Simulation summary

At the LDA level, In3Ga2N4As (space group R3m) shows a volume of 15.8 Å3/atom.
At the r2SCAN level, LiLaV2O7 (space group I-4m2) (on the lattice of LiLaNb2O7) shows a conduction-band effective mass of 0.51 m_0.
According to PBE, Sc3Mn2Pd4Pb6 (space group Immm) has a magnetization M of 0.59 μB/atom.
According to r²SCAN+rVV10, TaSi3C2Ge2 (space group P3m1) has a DOS within ~0.2 eV of E_F of 0.196 states/eV per atom.
At the PBEsol level, InGaGe (space group P63/mmc) (on the lattice of InAlGe) shows a mean nearest-neighbour (NN) spacing of 2.747 Å and an average Ga-site bond length (3 nearest neighbors) of 2.510 Å.
At the LDA (VWN) level, Sr2ZrTiO6 (space group P4/mmm) shows a theoretical energy gap of 2.32 eV.
According to CHGNet 0.3.0 (machine-learned potential), ordered Ge0.25Si0.75 (space group P3m1) (-3% biaxial strain in the (0001) plane) has a wavenumber of the lowest-lying optical phonon at the Brillouin zone centre (negative if imaginary) of 71.70 cm^-1.
At the PET-OMat-S (machine-learned potential) level, CdMnS2 (space group C2/m) (+3% biaxial strain in the (001) plane) shows a strain energy of 14.08 meV per atom and a mean in-plane normal stress in the tension-positive convention of 3.800 GPa.
According to BLYP, tetragonal SrZrO3 (space group I4/mcm) (+1.6% uniaxial strain along [001], other dimensions held) has a conduction-band effective mass of 0.71 m_0.
At the rigid-ion Morse (force field) level, ScAlO3 (space group R3c) (+0.8% biaxial strain in the (0001) plane) shows a strain energy of 1.914 meV per atom and a mean in-plane normal stress in the tension-positive convention of 3.778 GPa.
According to PET-OMAD-S (machine-learned potential), ordered PbSe0.5Te0.5 (space group R-3m) has a volume of 30.9 Å3/atom.
At the PBE level, Sr2RuNbO6 (space group I4/m) (-1.5% biaxial strain in the (001) plane) shows a DOS within ~0.2 eV of E_F of 0.328 states/eV per atom, a spin polarisation near the Fermi level of -87.20 %, a largest local magnetic moment (spin contribution) of 0.766 Bohr magnetons, a strain energy of 5.940 meV per atom and a mean in-plane normal stress in the tension-positive convention of -4.711 GPa.
At the MACE-MPA-0 (machine-learned potential) level, ordered Sn0.2Ge0.8 (space group R3m) shows a volume of 25.6 Å3/atom.
According to PBEsol, WC-type NbN (space group P-6m2) has a single-crystal elastic constant C33 of 809.8 GPa and a single-crystal elastic constant C44 of 233.5 GPa.
At the r²SCAN+D3(BJ) level, Al2NAs (space group P3m1) shows a theoretical energy gap of 0.00 eV.
At the PBE level, TlIn (space group R-3m) shows a lattice parameter a of 3.454 Å, a unit-cell edge length c of 16.78 Å, a volumetric mass density of 9.173 g cm⁻³ and a mean nearest-neighbour (NN) spacing of 3.435 Å.
According to GFN1-xTB (tight binding), Ga3PAs2 (space group P3m1) (-0.75% biaxial strain in the (0001) plane) has a volume of 23.2 Å3/atom.
At the MACE-MPA-0 (machine-learned potential) level, MgCdZn6O8 (space group Cm) (+0.5% biaxial strain in the (001) plane) shows a volume of 12.9 Å3/atom.
According to PBE, B5N2P3 (space group Imm2) (+1% biaxial strain in the (010) plane) has a volume of 9.4 Å3/atom.
At the PBE level, ordered Hf0.75Zr0.25O2 (space group Pmm2) (-1.2% biaxial strain in the (100) plane) shows a conduction-band effective mass of 0.88 m_0.
According to SevenNet-0+D3(BJ) (machine-learned potential), NaTa3O8 (space group Pmmn) (+1.2% uniaxial strain along [010]) has a volume of 14.4 Å3/atom. When unstrained NaTa3O8 (Ibam) is measured, the volume is 11.05 Å³/atom (diffraction).
According to r2SCAN, ZnCdGa4Se8 (space group C2) has a formation energy of -0.75 eV atom⁻¹.
According to GLLB-SC, Na3SbS4 (space group I-43m) (at 2 GPa) has a theoretical minimum direct band gap of 3.605 eV.
At the HSE06 level, Ba2ZrTiO6 (space group Fm-3m) (+3% uniaxial strain along [001]) shows a theoretical minimum direct band gap of 3.829 eV.
According to PBE, rock-salt InN has an isotropic shear modulus μ (Hill approximation) of 95.23 GPa, a Young's modulus E in the Hill approximation of 238.2 GPa, a single-crystal elastic constant C11 of 251.9 GPa, a single-crystal elastic constant C12 of 113.2 GPa, a single-crystal elastic constant C44 of 117.8 GPa and a Poisson's ratio (Voigt–Reuss–Hill average) of 0.251.
At the PBE+D3(BJ) level, 1T-HfS2 (space group P-3m1) (-1% uniaxial strain along [1-100]) shows a volume of 21.5 Å3/atom.
At the PBEsol level, ThCoAl4 (space group Cmcm) shows a volume of 17.6 Å3/atom.
According to r2SCAN, RbLiS (space group P63/mmc) has a single-crystal elastic constant C33 of 46.17 GPa, a single-crystal elastic constant C44 of 18.27 GPa, a Poisson's ratio (Voigt–Reuss–Hill average) of 0.214, a longitudinal sound velocity v_l (polycrystalline) of 4.431 km s⁻¹, a transverse acoustic velocity v_T in polycrystalline form of 2.674 km s⁻¹ and a Debye temperature derived from elastic moduli of 300.2 K.
At the PET-OMAD-S (machine-learned potential) level, Ga7N6As (space group R3m) shows a volume of 12.6 Å3/atom.
According to LDA, Al2NP (space group P-6m2) has a conduction-band effective mass of 0.15 m_0.
At the PET-MAD-S 1.6 (machine-learned potential) level, Ta2NbSi6 (space group C222) (-1.2% uniaxial strain along [010]) shows a volume of 14.2 Å3/atom.
At the MACE-MPA-0 (machine-learned potential) level, HgZn4S3Se2 (space group R3m) (remark: without LO-TO splitting) shows a highest Γ-point phonon frequency of 302 cm^-1.